DFT (LDA) gives HgZnSeTe (R3m) a lattice constant a of 4.246 Å and a lattice constant c of 21.14 Å.
DFT-PBEsol predicts that the (11-20) surface of In2PSb (P3m1) (8.7 Å film) has a computed band gap of 1.08 eV.
PBE0@PBE gives a two-dimensional crystal of GaInSe₂ (P3̄m1) (4 layers) an electron affinity of 4.21 eV.
PBE+D3(BJ) predicts that a sheet of Bi2SeS2 (Pm) (2 layers) has a mean distance to the nearest neighbour of 2.794 Å, a height between the outermost atoms of 16.28 Å and a mean spacing of the layers of 9.341 Å.
DFT (LDA) gives 3R-MoSSe (R3m) a computed band gap of 0.62 eV. Experimentally, MoSSe (Janus 1H monolayer, P3m1) has an optical gap of 1.75 eV (monolayer, 77 K, photoluminescence).
PBE+D3(BJ) predicts that a neutral C vacancy in 2H-SiC (P63mc) (36-atom cell, Si-rich) (remark: doubtful: it includes the strain energy of another functional's geometry) has a formation energy of 4.53 eV.
PBE+D3 predicts that a neutral vacant O site (Va(O)) (site 1 of 4) in Zn₅MgO₆ (R3) (24-atom cell) has a computed widest gap near the Fermi level of 1.225 eV and a computed gap between filled and empty levels of 1.225 eV.
DFT-PBEsol predicts that rocksalt zirconium nitride(001) (6.8 Å film) has a surface energy of 1.60 J/m².
DFT-PBE predicts that the (112̄0) face of vanadium nitride (VN) (P6₃/mmc) (5.5 Å film) has a work function of 3.77 eV. When VN (Fm-3m) is measured, the work function is 3.56 eV.
PBEsol+D3 gives a two-dimensional crystal of tin disulfide (SnS₂) an ionization potential of 6.78 eV.
DFT-r2SCAN gives Bi₂Sn₂Ni₃(001) (C2/m) (15.7 Å film) a density of states within about 0.2 eV of the Fermi level of 0.469 states/eV per atom.
DFT-PBEsol gives the (11-20) surface of ScP (P63/mmc) (7.4 Å film) a surface energy of 1.51 J/m².
DFT-PBEsol predicts that full-Heusler AlNi₂Mn(110) (6.1 Å film) has a net magnetic moment of 1.01 μB per atom.
HSE06@PBE predicts that the (11-20) surface of BaSrF4 (R-3m) (8.6 Å film) has a computed band gap of 7.46 eV.
DFT-PBE predicts that AlGa₄As₄Sb(010) (Cm) (8.2 Å film) has an electron affinity of 3.83 eV.
revPBE gives Li₂NaKTe₂(110) (Pmma) (9.3 Å film) (remark: doubtful: it includes the strain energy of another functional's geometry) a surface energy of 0.25 J/m².